Calculated properties

formula; space group; system; method; remark; result; experiment
hcp Mn; P63/mmc; (0001) surface, 16.1 Å film; GGA-PBE; doubtful; density of states N(E) averaged over approximately EF ± 0.2 eV 1.191 states/eV per atom; -
InAlN2; P3m1; -; GGA-PBEsol; -; "cell parameter a 3.307 Å; c 5.454 Å"; -
Nb2S5; Pmmn; -; GGA-PBE; doubtful: it includes the strain energy of another functional's geometry; heat of formation -0.63 eV atom⁻¹; -
α-ZrSi; Pnma; (001) surface, 7.9 Å film; r²SCAN; -; density of states N(E) averaged over approximately EF ± 0.2 eV 0.792 states/eV per atom; -
Ni3Cd3S4; Pm; P substituting for S (next to 1 Ni), 25% P; SCAN; -; density of states N(E) averaged over approximately EF ± 0.4 eV 0.448 states/eV per atom; -
ZnSnO3; R32; nitrogen incorporated on the oxygen sublattice (N_O) (site 2 of 2), 1 in 24; GGA-PBEsol; -; "net spin magnetisation per cell 1 μ_B; largest local magnetic moment (spin contribution) 0.699 μ_B"; -
HfZrN2; P4/nmm; -; GGA-PBEsol; -; "cell parameter a 3.195 Å; c 18.13 Å"; -
cubic perovskite CsCdF3; Pm-3m; neutral Cd vacancy, 40-atom cell, from the pure elements; GGA-PBE; -; formation energy E_f 6.61 eV; -
Al; Fm-3m; -; LDA; -; "Poisson's ratio (Voigt–Reuss–Hill average) 0.342; isotropic aggregate VP 6.589 km/s; aggregate shear-wave velocity VS 3.232 km/s; ΘD (elastic) 429.4 K"; Poisson's ratio 0.33 (cast), longitudinal speed of sound 6.32 km/s (at 5 MHz), transverse speed of sound 3.04 km/s (polycrystal, 295 K), Debye temperature 385 K (calorimetric, Debye fit near T = 0.3 theta)
TaNbP2; Pc; -; MACE-MPA-0 (machine-learned potential); -; "Voigt–Reuss–Hill shear modulus 122.1 GPa; Hill-averaged Young's modulus 307.8 GPa; Poisson's ratio (Voigt–Reuss–Hill average) 0.260; isotropic aggregate VP 6.473 km/s; aggregate shear-wave velocity VS 3.684 km/s; ΘD (elastic) 489.0 K"; -
Bi4O4Cl3Br; Amm2; -; PBE+D3(BJ); -; V/N 19.2 A^3/atom; -
MnCoNi2 (110) surface; F-43m; 4.0 Å film; GGA-PBEsol; -; E_surf 2.19 J/m^2; -